Simulation summary

LaOS [I4/mmm] by hybrid DFT (HSE06) => computed E_gap 3.05 eV [observed: LaOS (Cmce): band gap 2.56 eV (powder, diffuse reflectance)]
Sc₃Ru₃AsP₂ [P6̄2m] by DFT (r2SCAN) => computed E_gap 0.00 eV
gallium orthophosphate [Cc] by hybrid DFT (HSE06) => computed E_gap 6.57 eV [observed: GaPO4 (P3121): band gap 7.1 eV]
C₁₀H₁₀F₂N₆O₆ [P2₁/c] by hybrid DFT (HSE06) => computed E_gap 4.32 eV
Ti2IBrCl2 [Pmn21] by hybrid DFT (HSE06) => computed E_gap 2.59 eV
C₇H₇BrN₂S [P1̄] by r2SCAN+rVV10 => computed E_gap 3.51 eV
double perovskite Cs₂TlAgBr₆ by hybrid DFT (HSE06) => computed E_gap 0.00 eV [observed: band gap 0.95 eV]
Ca₇Ag₂Au₂ [Imm2] by DFT (r2SCAN) => computed E_gap 0.00 eV
Sr₂Ru₁₂P₇ [P6̄] by DFT (r2SCAN) => computed E_gap 0.00 eV
Th₂Zn₂In [Cmmm] by DFT (r2SCAN) => computed E_gap 0.00 eV
(NH₄)₂C₆O₈N₆ [C2/m] by hybrid DFT (HSE06) => computed E_gap 1.64 eV
ZnCr2(PO4)2 [C2/c] by r2SCAN+U => computed E_gap 1.90 eV